Compound & Space group & Case & Theory & Remark & Result & measured \\
\hline
trigonal Sn$_{3}$Zn$_{2}$CdSe$_{3}$Te$_{3}$ & P31m & - & r2SCAN & - & hole effective mass (harmonic mean over directions) 0.522 m₀ & - \\
tetragonal LiHg$_{2}$InSe$_{2}$S$_{2}$ & P$\bar{4}$ & - & mBEEF & - & hole effective mass (harmonic mean over directions) 0.387 m₀ & - \\
CaMgLa2O5 & Immm & - & rSCAN & - & hole effective mass (harmonic mean over directions) 1.381 m₀ & - \\
hexagonal WSe$_{2}$ & P$\bar{6}$m2 & - & r2SCAN & - & hole effective mass (harmonic mean over directions) 0.939 m₀ & WSe2 (1H monolayer, P63/mmc): hole mass 0.42 m_e (monolayer, doped, scanning SET compressibility) \\
monoclinic CaSrO$_{4}$ & C2/m & at 12 GPa & TASK & doubtful & hole effective mass (harmonic mean over directions) 2.135 m₀ & - \\
trigonal Hf$_{2}$Sn$_{3}$S$_{4}$Se$_{6}$ & P3m1 & - & TASK & - & hole effective mass (harmonic mean over directions) 0.339 m₀ & - \\
tetragonal CsNaBr$_{2}$ & P4/nmm & +0.75% biaxial strain in the (001) plane & mTASK & doubtful & hole effective mass (harmonic mean over directions) 1.608 m₀ & - \\
Cd2HfTiO6 & R3 & -3% uniaxial strain along [0001] & r2SCAN & doubtful & hole effective mass (harmonic mean over directions) 1.494 m₀ & - \\
hexagonal MgSc$_{2}$SnO$_{6}$ & P$\bar{6}$m2 & - & optPBE-vdW & - & hole effective mass (harmonic mean over directions) 1.236 m₀ & - \\
hexagonal RbY$_{2}$TlSe$_{4}$ & P$\bar{6}$m2 & - & PBEsol & - & hole effective mass (harmonic mean over directions) 0.599 m₀ & - \\
beta-PbO & - & +1.6% uniaxial strain along [001] & LDA & doubtful & hole effective mass (harmonic mean over directions) 5.334 m₀ & - \\
monoclinic CaNaAuGeS$_{4}$ & C2 & -1.5% biaxial strain in the (010) plane & GLLB-SC & - & hole effective mass (harmonic mean over directions) 1.049 m₀ & - \\
orthorhombic Y$_{3}$TaO$_{7}$ & Cmcm & - & PBEsol & - & hole effective mass (harmonic mean over directions) 1.735 m₀ & - \\
trigonal Hf$_{4}$SnS$_{9}$Se & P3m1 & at 2 GPa & r²SCAN+D3(BJ) & - & hole effective mass (harmonic mean over directions) 0.330 m₀ & - \\
R-Nb2O5 & C2/m & -1.2% uniaxial strain along [001] & PBEsol & - & hole effective mass (harmonic mean over directions) 1.932 m₀; strain energy per atom 1.573 meV/atom; σ (uniaxial, tension positive) -2.995 GPa & - \\
triclinic ScBiS$_{3}$ & P$\bar{1}$ & - & PBEsol & - & hole effective mass (harmonic mean over directions) 0.436 m₀ & - \\